Computed values

monoclinic K2Np3VO12 in C2/m
functional: DFT (r2SCAN)
volume: 17.1 Å³/atom

C5H11GdO8 in P21/m
functional: r2SCAN+rVV10
volume: 9.3 Å³/atom
experiment: volume 9.88 Å³/atom (100 K, diffraction)

Tl3S5 in P-1
functional: r2SCAN+rVV10
volume: 26.4 Å³/atom

tetragonal LaAgGa5 in P4/mmm
functional: DFT (r2SCAN)
volume: 20.8 Å³/atom

trigonal Zr6CN in P-31c
functional: DFT (r2SCAN)
volume: 18.7 Å³/atom

rhombohedral RbYIn2Cl6 in R3
functional: r2SCAN+rVV10
volume: 31.5 Å³/atom

tetragonal Sc2ZrAs2 in P4/mbm
functional: DFT (r2SCAN)
volume: 19.7 Å³/atom

hexagonal CuS in P63mc
functional: DFT (r2SCAN)
volume: 17.2 Å³/atom
experiment: CuS (P63/mmc): volume 16.96 Å³/atom (295 K, diffraction)

hexagonal ZnC in P63/mmc
functional: r2SCAN+rVV10
volume: 13.2 Å³/atom

orthorhombic Na4LiCuF8 in Cmmm
functional: DFT (r2SCAN)
volume: 13.1 Å³/atom

monoclinic BaSr4Ir in C2/c
functional: DFT (r2SCAN)
volume: 50.0 Å³/atom

monoclinic MnPdAs in P21/m
functional: DFT (r2SCAN)
volume: 15.7 Å³/atom

SrNiPuO6 in C2/c
functional: r2SCAN+U
volume: 14.2 Å³/atom

rhombohedral SrNiZnGa in R3m
functional: DFT (r2SCAN)
volume: 21.0 Å³/atom

orthorhombic La2Pd2In in Immm
functional: DFT (r2SCAN)
volume: 24.6 Å³/atom

monoclinic RbTlSb in C2/m
functional: r2SCAN+rVV10
volume: 36.4 Å³/atom